First-principles data

compound  symmetry  system  method  calculated energy band gap [eV]  lab value
N2 Pt1  Pa-3  -  r2SCAN0  3.30  -
Au4Ag5In  C2/m  -  HSE12  0.00  -
Sn2 Y1 Zn2 (001) surface  Cmcm  8.6 Å thick film  optPBE-vdW  0.00  -
B8 Fe1 Mo6 V1  Cm  -  HISS  0.00  -
marrite (AgPbAsS₃)  -  (001) slab, 3.6 Å thick film  WC  1.42  -
Al3 Ca2 Se6  C2/m  -  HSE06 hybrid DFT  0.00  -
Ge3 Nb4 V1  I4/mcm  -  r2SCAN meta-GGA  0.00  -
Ag3 Co2 Cu3  C2/m  -  HSE06 hybrid DFT  0.00  -
Cu1 Eu1 O1 Se1 (100) surface  P4/nmm  7.8 Å thick film  HSE06 hybrid DFT  0.00  -
Ir1 Pt8 (110) surface  I4/mmm  17.6 Å thick film  HSE06 hybrid DFT  0.00  -
rutile MoO₂ (101) surface  P4₂/mnm  5.2 Å thick film  vdW-DF2  0.00  -
Ba1 Sn2 Zn1 (001) surface  Cmcm  7.1 Å thick film  GGA-PBEsol  0.00  -
As1 Ga1  P4₂/mnm  -  DFT-LDA  0.23  As1 Ga1 (zincblende, F-43m): band gap 1.42 eV (297 K, earlier measurement quoted from literature)
Ir5Rh4  I4/mmm  -  HSE06 hybrid DFT  0.00  -
Au1 Ir1 Ti1 (100) surface  C2/m  8.7 Å thick film  r2SCAN meta-GGA  0.00  -
Hf4 In5 Mg1 (101) surface  P4/mmm  12.2 Å thick film  HSE06 hybrid DFT  0.00  -
Al4 As2 Cd1 P1 Sb1 Se1  Pm  -  r2SCAN meta-GGA  1.22  -
Ag3 Ga3 Mg1  -  film, in (10-11) orientation,, around 13 Å in thickness, indices relative to the ordered structure's axes, outermost Ag exchanged for Zn  HSE06 hybrid DFT  0.00  -
Cu1 Nb1 O3  P2₁/c  -  r2SCANh  1.51  Cu1 Nb1 O3 (C2/m): band gap 2.0 eV
Ba2MgSn6  P-3m1  -  HISS  0.00  -
La2Rh2Pd  P4/mbm  (100) surface, 11.0 Å film  HSE06 hybrid DFT  0.00  -
Rh4Co  I4/m  -  PBEsol+SOC  0.00  -
Y2Pt2In  P4/mbm  (100) surface, 11.5 Å film  HSE06 hybrid DFT  0.00  -
Ag1 Al1 Au1 Hg1 Sc4  C2/m  -  DFT-LDA  0.00  -